| Compound | Symmetry | System | Functional | Remark | Volume [Å³ per atom] | observed |
|---|---|---|---|---|---|---|
| cubic zirconia | Fm-3m, #225 | - | SevenNet-0 (machine-learned potential) | - | 11.4 | volume 11.34 Å³/atom (diffraction) |
| O5SnW | I4mm, #107 | at 5 GPa | SevenNet-0 (machine-learned potential) | - | 18.3 | - |
| cubic perovskite yttrium orthoaluminate | - | - | DFT (r2SCAN) | - | 10.0 | YAlO3 (P63/mmc): volume 12.34 Å³/atom (diffraction) |
| C2NbTa | R-3m, #166 | - | PET-OMat-S (machine-learned potential) | - | 11.3 | - |
| AlGaN2 | R-3m, #166 | - | DFT (PBEsol) | - | 8.9 | - |
| Ni2O5Sr3 | Cm, #8 | - | PBE+U | - | 14.7 | - |
| CoCu2Ni | P3m1, #156 | - | DFT (PBEsol) | - | 10.9 | - |
| CoNiV6 | Pm-3, #200 | - | DFT (r2SCAN) | - | 12.4 | - |
| titanium orthosilicate | Cc, #9 | - | DFT (r2SCAN) | - | 20.5 | - |
| bismuth oxide | Fdd2, #43 | - | DFT (r2SCAN) | - | 17.8 | Bi2O3 (P-421c): volume 16.88 Å³/atom (diffraction) |
| praseodymium nitride | Fm-3m, #225 | - | DFT (PBEsol) | - | 15.4 | volume 17.07 Å³/atom (diffraction) |
| hydrogen chloride | I4mm, #107 | at 2 GPa | r2SCAN+D3(BJ) | doubtful | 16.1 | HCl (Cmc21) at ambient pressure: volume 19.77 Å³/atom (diffraction) |